We ran r2SCAN+U on ZnFe(PO4)2 (P21/m) and found that its C46 is 12.0 GPa.
We ran r2SCAN meta-GGA on Ce2ThSi6 (P6/mmm) and found that its DOS(E_F) is 0.66 per eV per atom.
We ran r2SCAN meta-GGA on MgPd4Zn2Sn (P4/mmm) and found that its R(450 nm) is 36 %, its R(550 nm) is 52 %, its R(633 nm) is 71 % and its R(650 nm) is 75 %.
We ran r2SCAN+rVV10 on Na3BaSr2As2P (No. 38) and found that its m_e* (DOS) is 0.63 m0, its conduction-band effective DOS at 300 K is 1.3e+19 cm⁻³, its spacing of the two lowest CBs is 0.03 eV, its hole effective mass is 0.43 m0, its density-of-states mass m_d* for holes is 0.67 m0 and its effective valence band density of states (300 K) is 1.4e+19 cm⁻³.
When LiMn2SbO6 (No. 146) is calculated with r2SCAN+U, the NN Mn–O separation is 1.91 angstrom, the NN Sb–O separation is 1.97 angstrom and the NN Li–O separation is 2.05 angstrom.
When NaPtPS4 (No. 140) is calculated with r2SCAN shifted to the HSE06 gap, the refractive index for 589 nm light polarised normal to the c axis is 2.15 and the refractive index along the c axis at 589 nm is 2.75.
We ran r2SCAN+SOC on NaClF6 (C2/m) and found that its energy separation of the spin-split valence bands is 0.00 meV, its coefficient α of the SOC-induced valence-band spin splitting is 0.00 eV Å, its CB spin splitting is 0.00 meV and its SOC-induced spin-splitting parameter α (conduction band) is 0.00 eV Å.
When CrPa(AsO4)2 (No. 8) is calculated with HSE06 hybrid DFT, the largest magnitude of the magnetisation integrated over one Cr-centred atomic sphere is 3.29 μ_B and the largest magnitude of the magnetisation integrated over one Pa-centred atomic sphere is 0.80 μ_B.
We ran r2SCAN meta-GGA on kappa-phase Hf9Mo4Si and found that its 5d-projected local density of states at the Fermi level per eV per hafnium atom is 0.55, its 4d-projected local density of states at the Fermi level per eV per molybdenum atom is 0.54 and its 3p-projected local density of states at the Fermi level per eV per silicon atom is 0.21.
When V6CrGe (No. 38) is calculated with r2SCAN meta-GGA, the 3d-projected local density of states at the Fermi level per eV per vanadium atom is 0.97, the 3d-projected local density of states at the Fermi level per eV per chromium atom is 0.92, the 4s-projected local density of states at the Fermi level per eV per germanium atom is 0.036 and the 4p-projected local density of states at the Fermi level per eV per germanium atom is 0.18.
We ran r2SCAN+rVV10 on AuSnTe (No. 198) and found that its DOS(E_F) is 0.36 per eV per atom.
We ran r2SCAN meta-GGA on Mn3IrGe (No. 198) and found that its d ln M/d ln V is 0.62 and its bulk modulus −V(∂P/∂V) is 136 GPa.
We ran r2SCAN meta-GGA on MnNi6Ir (No. 123) and found that its 3d-projected local density of states at the Fermi level per eV per manganese atom is 0.20, its 3d-projected local density of states at the Fermi level per eV per nickel atom is 0.91 and its 5d-projected local density of states at the Fermi level per eV per iridium atom is 1.26.
We ran r2SCAN meta-GGA on La3Sc4Ga4 (No. 71) and found that its plasma frequency is 1.75 eV, its root-mean-square Fermi velocity is 2.21 ×10⁵ m/s, its bulk resistivity × electron mean free path is 37.6 ×10⁻¹⁶ Ω m², its minimum plasma frequency is 1.40 eV, its largest principal plasma frequency is 2.11 eV and its ρλ product along the best axis is 26.6 ×10⁻¹⁶ Ω m².
We ran r2SCAN meta-GGA on TiWCo4 (No. 216) and found that its d ln M/d ln V is 1.13 and its bulk modulus −V(∂P/∂V) is 224 GPa.
When Cs2SF6 (No. 164) is calculated with r2SCAN+SOC, the energy separation of the spin-split valence bands is 0.00 meV, the coefficient α of the SOC-induced valence-band spin splitting is 0.00 eV Å, the CB spin splitting is 0.00 meV and the SOC-induced spin-splitting parameter α (conduction band) is 0.00 eV Å.
We ran r2SCAN+rVV10 on Cs3KAu2Bi2 (No. 6) and found that its NN Au–Bi separation is 2.73 angstrom, its NN K–Au separation is 3.52 angstrom and its NN Cs–Au separation is 3.63 angstrom.
When LaPd5Sb2 (No. 71) is calculated with r2SCAN meta-GGA, the mean Bader charge on lanthanum atoms is 1.67 e, the mean Bader charge on palladium atoms is -0.43 e and the mean Bader charge on antimony atoms is 0.24 e.
When ordered inverse spinel magnesium gallate (No. 91) is calculated with r2SCAN meta-GGA, the average Bader volume per Mg atom is 4.4 Å^3, the average Bader volume per Ga atom is 7.8 Å^3 and the average Bader volume per O atom is 12.7 Å^3.
When Zr3O2 (No. 167) is calculated with r2SCAN meta-GGA, the number of electrons in occupied 4d states per Zr atom is 2.8, the Zr 4d-band center vs. E_F (occupied states) is -2.58 eV, the number of electrons in occupied 2p states per O atom is 4.8 and the O 2p-band center vs. E_F (occupied states) is -7.17 eV.
When K3Y3TiSe8 (No. 166) is calculated with r2SCAN meta-GGA, the r²SCAN bandgap excluding SOC is 1.14 eV.
We ran HSE06 hybrid DFT on Co6RhIr (P-6m2) and found that its computed band gap is 0.00 eV.
We ran HSE06 hybrid DFT on Bi2NiTiO6 (No. 14) and found that its largest magnitude of the magnetisation integrated over one Ni-centred atomic sphere is 1.72 μ_B.
We ran r2SCAN shifted to the HSE06 gap on AgGeO(AsO4) (No. 15) and found that its computed absorption onset energy minus bandgap is 0.76 eV, its absorption threshold for vertical transitions at α = 10 μm⁻¹ is 5.05 eV, its coefficient of direct absorption for 589 nm light is 0.00 per μm and its ideal solar cell efficiency for a 0.5 μm thick absorber with direct absorption only is 4.7 %.
We ran r2SCAN+rVV10 on CaCrC (No. 129) and found that its principal component of the electric field gradient at the calcium site is -2.50 ×10²¹ V/m², its EFG asymmetry parameter η at the Ca site is 0.00, its Ca quadrupolar coupling magnitude is 2.46 MHz, its highest NQR transition frequency for Ca is 0.528 MHz, its principal component of the electric field gradient at the chromium site is 0.86 ×10²¹ V/m² and its EFG asymmetry parameter η at the Cr site is 0.00.
We ran r2SCAN meta-GGA on La6Co2Ge (No. 71) and found that its 5d-projected local density of states at the Fermi level per eV per lanthanum atom is 0.44, its 4f-projected local density of states at the Fermi level per eV per lanthanum atom is 0.051, its 3d-projected local density of states at the Fermi level per eV per cobalt atom is 0.24, its 4s-projected local density of states at the Fermi level per eV per germanium atom is 0.016 and its 4p-projected local density of states at the Fermi level per eV per germanium atom is 0.18.
We ran r2SCAN+rVV10 on C12H20MnN6O8S2 (C2/m) and found that its formation enthalpy is -0.33 eV per atom.
We ran r2SCAN+U on Cu5Co19O32 (Cm) and found that its formation enthalpy is -1.18 eV per atom.
When K2Te (Fm-3m) is calculated with r2SCAN+rVV10, the volume is 44.6 Å³ per atom. Experimentally, K2Te (Fm-3m) has a volume of 46.50 Å³/atom (diffraction).
We ran r2SCAN meta-GGA on Cu4Au3Ge (No. 123) and found that its absorptive part of the interband relative permittivity at 3 eV is 9.3 and its absorptive part of the interband relative permittivity at 5 eV is 6.2.
We ran r2SCAN shifted to the HSE06 gap on Na2ZnPtO4 (No. 10) and found that its n_∞ is 2.10, its ion-clamped dielectric constant is 4.40, its index of refraction n for 589 nm light is 2.17, its birefringence Δn at long wavelengths is 0.198, its birefringence at a wavelength of 589 nm is 0.221 and its Abbe number (ν_d) is 22.
We ran r2SCAN meta-GGA on Y3CoAlS7 (No. 173) and found that its energy offset ΔE to the next same-spin valence band is 0.01 eV.